First-principles data

According to DFT (PBEsol), trigonal LiZnAlF₆ (P312, trigonal) (remark: without LO-TO splitting) has a highest optical phonon frequency at Γ of 563 cm⁻¹.

At the DFT (PBE) level, trigonal TaZr₂SnSe₃S₅ (P3m1, trigonal) (with the lattice vectors of TaMo₂SnSe₃S₅) shows a computed VBM–CBM gap of 0.0 eV.

At the PET-MAD-S 1.6+D3(BJ) (machine-learned potential) level, rhombohedral MoSTe (R3m, rhombohedral) ((0001) in-plane biaxial strain of -2.4%) (remark: without LO-TO splitting) shows a highest optical phonon frequency at Γ of 402 cm⁻¹.

At the PET-OMat-S+D3(BJ) (machine-learned potential) level, trigonal ordered GaSe₀.₅S₀.₅ (P3m1, trigonal) (P3m1 ordering, 0% unlike pairs) shows an atomic volume of 23 Å³ per atom.

According to DFT (PBE), an atomically thin sheet of divanadium pentoxide has a unit-cell edge length a of 3.584 Å, a unit cell dimension b of 11.29 Å, a mean nearest-neighbor separation of 1.697 Å, a thickness excluding van der Waals radii of 4.470 Å, a shortest V–neighbor distance in the first coordination shell of 1.574 Å and a distance from vanadium to the furthest atom in its first coordination sphere of 1.574 Å.

At the DFT (PBEsol) level, tetragonal manganese distannide (I4/mcm, tetragonal) ((100) in-plane biaxial strain of -2.25%) shows an atomic volume of 18 Å³ per atom. In experiments on unstrained MnSn2 (I4/mcm), the volume is 20.13 Å³/atom (diffraction).

According to DFT (PBE), hexagonal SrMg₄Hf (P-6m2, hexagonal) (remark: doubtful: it includes the strain energy of another functional's geometry) has a ΔHf of 0.2 eV per atom.

At the r2SCAN+D3(BJ) level, monoclinic MgHfSi₂O₇ (C2, monoclinic) shows an atomic volume of 11 Å³ per atom.

At the DFT (PBE) level, orthorhombic YScBN₃ (Imm2, orthorhombic) shows a computed smallest direct gap of 0.787 eV.

According to DFT (PBEsol), rhombohedral NaAgClBr (R3m, rhombohedral) has a ΔHf of -1.1 eV per atom.

At the DFT (PBE) level, NaCuO (I4/mmm) (-1% biaxial strain in the (001) plane) shows a computed smallest direct gap of 1.499 eV.

According to RPBE, rhombohedral Li₂TaNbO₆ (R3, rhombohedral) has an atomic volume of 12 Å³ per atom.

According to DFT (PBEsol), hexagonal Na₂Nb₃S₆Te (P-62m, hexagonal) has a ΔHf of -1.2 eV per atom.

At the DFT (PBEsol) level, InGa2BN4 (P3m1) shows a mass per unit volume of 6.084 g/cm^3, a mean nearest-neighbor separation of 1.817 Å, a unit-cell edge length a of 3.124 Å, a unit-cell parameter c of 10.37 Å and a mean B-site bond distance (CN = 4) of 1.780 Å.

At the WC level, tetragonal diiron phosphide (P4/nmm, tetragonal) shows a net spin moment of 0.9 μ_B/atom. As measured, Fe2P (hexagonal Fe2P type, P-62m) has a saturation moment per atom of 0.9567 μB (magnetisation).

According to r2SCAN meta-GGA, an atomically thin sheet of mercury diiodide (with the lattice vectors of CdI₂) has an ionisation energy of 6.4 eV.

At the EAM (force field) level, orthorhombic Fe₃CoPd₄Ni₄ (Pmm2, orthorhombic) ((001) in-plane biaxial strain of -0.8%) shows an E_strain of 0.701 meV atom⁻¹ and an average in-plane stress (tensile positive) of -1.145 GPa.

According to DFT (PBEsol), tetragonal Sr₆CN₂Te (P4/mmm, tetragonal) (with the lattice vectors of Sr₆CN₂Se) has a mean nearest-neighbor separation of 2.687 Å and a mean Te-site bond distance (CN = 12) of 3.681 Å.

According to PET-OMat-S (machine-learned potential), tetragonal trimolybdenum phosphide (I-42m, tetragonal) ((001) in-plane biaxial strain of -2.4%) has an E_strain of 19.65 meV atom⁻¹ and an average in-plane stress (tensile positive) of -9.159 GPa.

According to DFT (PBE), monoclinic ordered NbAs₀.₅P₁.₅ (Cm, monoclinic) (-0.75% [001] uniaxial strain) has an atomic volume of 17 Å³ per atom.

According to r2SCAN meta-GGA, hexagonal zirconium(III) nitride (P6₃/mmc, hexagonal) ((11-20) in-plane biaxial strain of -0.5%) has an out-of-plane strain normal to (11-20) of 0.274 %.

According to SevenNet-0 (machine-learned potential), tetragonal Sr₂TiTaO₆ (P4/mmm, tetragonal) has a ΔHf of -3.1 eV per atom.

At the PET-OMat-S (machine-learned potential) level, orthorhombic Mg₂Zn₂TeSe₃ (Fmm2, orthorhombic) shows a ΔHf of -0.9 eV per atom.

According to PET-MAD-S 1.6 (machine-learned potential), orthorhombic HfNb₇C₂N₆ (Pmm2, orthorhombic) (under 10 GPa pressure) has an atomic volume of 11 Å³ per atom.

According to PBE+D3(BJ), NbWS4 (P-6m2) (+3% biaxial strain in the (0001) plane) has an atomic volume of 19 Å³ per atom.

According to r2SCAN meta-GGA, rhombohedral FeNi₆O₈ (R-3m, rhombohedral) has a net spin moment of 0.3 μ_B/atom.

At the DFT (PBEsol) level, trigonal silicon(IV) selenide (P3₂21, trigonal) shows a modulus of rigidity (Hill average) of 10.97 GPa, a Hill Young's modulus EH of 29.08 GPa, a second-order elastic constant C11 of 37.30 GPa, a second-order elastic constant C12 of 25.42 GPa and a second-order elastic constant C13 of 9.28 GPa.

According to PET-MAD-S 1.6 (machine-learned potential), monoclinic yttrium orthoniobate (P2/c, monoclinic) ((001) in-plane biaxial strain of +1.6%) has an atomic volume of 12 Å³ per atom. When unstrained YNbO4 (C2/c) is measured, the volume is 12.22 Å³/atom (diffraction).

According to MACE-MPA-0 (machine-learned potential), tetragonal BaTiO3 (P4mm) has an atomic volume of 13 Å³ per atom. As measured, it has a volume of 12.86 Å³/atom (diffraction).

At the PBE+D3(BJ) level, an atomically thin sheet of boron antimonide shows a ΔHf of 1.0 eV per atom.

At the PBE+D3(BJ) level, orthorhombic Ca₂GaSb (Amm2, orthorhombic) shows an average DOS within approximately ±0.2 eV of the Fermi level of 0.651 states/eV per atom and a ⟨vF⟩ of 3.453 10⁵ m/s.

At the r2SCAN meta-GGA level, CeFeIrP2 (I-4m2) shows a computed VBM–CBM gap of 0.0 eV.